First-principles data

Sn3Zn2Te5 (R-3m) by r2SCAN -> volume 28.5 Å³/atom
intermetallic TiAgGa (P63/mmc, #194) by r2SCAN -> density of states within about 0.2 eV of the Fermi level 0.870 states/eV per atom
intermetallic Ru4NiPt3Al8 (I4/mmm, #139) by HSE06 (remark: doubtful: it includes the strain energy of another functional's geometry) -> energy of formation -1.10 eV/atom
ordered SnS1.75Te0.25 (P3m1, #156) by LDA (remark: doubtful: it includes the strain energy of another functional's geometry) -> energy of formation -0.17 eV/atom
InAlO3 (R3c), -1.5% biaxial strain in the (0001) plane, other dimensions held by PBEsol -> mean electron mass 0.30 m_e
intermetallic Y4Ir3Au (P4/mmm, #123), +3% uniaxial strain along [100], other dimensions held by r2SCAN -> energy relative to the unstrained cell 9.142 meV/atom, uniaxial stress, positive in tension 4.212 GPa
TaMn2Ga (P4/mmm) by PBEsol -> net moment 0.54 μB/atom
Na2SiTe4Zn (I-4, #82), at 2 GPa by DD-RSH-CAM -> calculated smallest direct gap 2.481 eV
CuNbSe3 (R-3) by PBEsol -> density of states within about 0.2 eV of the Fermi level 0.406 states/eV per atom
intermetallic Fe3Co3Pt2Ni2 (P4mm, #99) by r2SCAN (remark: doubtful: it includes the strain energy of another functional's geometry) -> energy of formation -0.16 eV/atom
intermetallic Re4Fe2CoNi3 (P4mm, #99) by MACE-MPA-0 (machine-learned potential) -> volume 12.7 Å³/atom
CS2 (P42/mnm, #136) by r2SCAN+rVV10 (remark: without LO-TO splitting) -> top optical phonon 1538 cm-1; vs experimental value: CS2 (Cmce): highest zone-centre phonon = 1530 cm⁻¹ (ATR infrared)
AuAsS4 (C2/c) by SevenNet-l3i5 (machine-learned potential) -> energy of formation 0.06 eV/atom
C2O4Pb (C2/c, #15) by HSE06 -> calculated band gap 4.24 eV
CoNi3Si4 (Pmc21), -4.5% biaxial strain in the (001) plane by SevenNet-l3i5 (machine-learned potential) -> energy relative to the unstrained cell 24.49 meV/atom, mean in-plane stress, positive in tension -7.080 GPa
In4N3P (Cm, #8), +2.4% biaxial strain in the (001) plane by AM05 -> calculated band gap 0.00 eV